First-principles data

zinc-blende MgSe, Cr at the Mg position (CrMg), Cr doping level: 6.25% | Hartree-Fock | net spin moment of the cell 4 μB | largest spin moment on one atom 3.788 μB
RbNaCuP (space group #11) | DFT (r2SCAN) | shear modulus (Hill average) 11.26 GPa | Young's modulus (Hill average) 28.32 GPa | Poisson's ratio (Hill average) 0.258 | longitudinal speed of sound in a polycrystal 3.264 km/s | transverse speed of sound in a polycrystal 1.865 km/s | elastic Debye temperature 208.2 K
beta-PbO2(110) surface, film thickness 10.6 Å | DFT (r2SCAN) | ionization energy 7.46 eV
HfAu5 (space group C2/m), (100) surface, 13.2 Å film | DFT (r2SCAN) | work function 4.96 eV
Y4In5Se3 (space group #12) | SevenNet-l3i5 (machine-learned potential) | bulk modulus 58 GPa
TeO3 (space group #12), atomically thin sheet, 3 monolayers | HSE06+D3 | cleavage energy 0.22 J/m²
LaV2Si2C (space group #123), neutral interstitial Si (Si_{i}), 24-atom cell, μi = μi(pure element) | DFT (PBEsol) | formation energy 4.07 eV
SrSbAsO6(11-20) surface (space group #149), film thickness 5.1 Å | hybrid DFT (HSE06) | ionization energy 7.47 eV
In3Ga2P5 (space group C2) | DFT (PBEsol) | lowest optical phonon at the zone centre (negative if imaginary) 80.08 cm⁻¹
PtNi5Al6 (space group Cmmm), neutral Ni vacancy (site 3 of 3), 36-atom cell | HISS | density of states within about 0.4 eV of the Fermi level 0.274 states/eV per atom
inverse Heusler Mn2CoSb, neutral Sb-on-Co antisite defect (SbCo), 32-atom cell, μi = μi(pure element) | PET-OMat-S (machine-learned potential) | formation energy 3.79 eV
LaYAg2 (space group #225), Li at the Ag position (LiAg), 1 in every 16 substituted | hybrid DFT (HSE06) | density of states within about 0.4 eV of the Fermi level 0.693 states/eV per atom
SrMgZnGe2 (space group #119) | DFT (PBEsol) | bulk modulus 55 GPa
CsNaPtAs2(100) surface (space group #63), film thickness 13.6 Å | rMS-RPBEl (remark: doubtful: it includes the strain energy of another functional's geometry) | surface energy 0.25 J/m²
Hf3Zr2ScCoBi2 (space group Ama2) | MACE-MPA-0 (machine-learned potential) | transverse speed of sound in a polycrystal 2.131 km/s | elastic Debye temperature 253.6 K
ordered Ta1.6Nb0.4C (space group #2), Mn at the Ta position (MnTa) (site 1 of 4), 1 in every 16 substituted | HISS | density of states within about 0.4 eV of the Fermi level 0.202 states/eV per atom | spin polarisation near the Fermi level 16.53 % | net spin moment of the cell 3.513 μB | largest spin moment on one atom 3.819 μB
WTiMo2S8 (space group Imm2), neutral S-on-Mo antisite, 24-atom cell, from the pure elements | PET-OMat-S (machine-learned potential) (remark: doubtful: it includes the strain energy of another functional's geometry) | formation energy 5.93 eV
TaV2Mn3 (space group #123) | MACE-MPA-0 (machine-learned potential) | volume 12.8 Å³ per atom
Au5Ag4In3 (space group #8), neutral In vacancy defect (VIn) (next to 3 Ag, 3 Au and 6 In), 36-atom cell, μi = μi(pure element) | DFT (r2SCAN) (remark: doubtful: a label or description may not fit the structure that was computed) | formation energy 0.60 eV
monoclinic LaVO4 | HISS | computed widest gap near the Fermi level 6.002 eV | computed gap between filled and empty levels 6.002 eV; vs observed: band gap = 3.4 eV (monoclinic monazite, powder, 300 K, diffuse reflectance)
Sr2P (space group R-3m), (11-20) surface, 11.1 Å film | vdW-DF (remark: doubtful: it includes the strain energy of another functional's geometry) | surface energy 0.65 J/m²
AgCu2Al4 (space group #107), Zn at the Cu position (ZnCu) (next to 8 Al and 4 Cu), 1 in every 10 substituted | DFT (r2SCAN) | substitution energy 0.41 eV
ordered Si0.5Ge0.5 (space group #91) | hybrid DFT (HSE06) | computed widest gap near the Fermi level 0.995 eV | computed gap between filled and empty levels 0.995 eV; vs observed: Si0.5Ge0.5 (alloy, amorphous): optical gap = 1.43 eV (film, hydrogenated a-Si,Ge:H, about 50 at.% Ge, magnetron sputtered, Tauc plot)
MnFe2Si (space group #225), Re at the Mn position (ReMn), 1 in every 8 substituted | DFT (PBEsol) | density of states within about 0.4 eV of the Fermi level 0.852 states/eV per atom | spin polarisation near the Fermi level 76.38 % | net spin moment of the cell 23.76 μB | largest spin moment on one atom 2.465 μB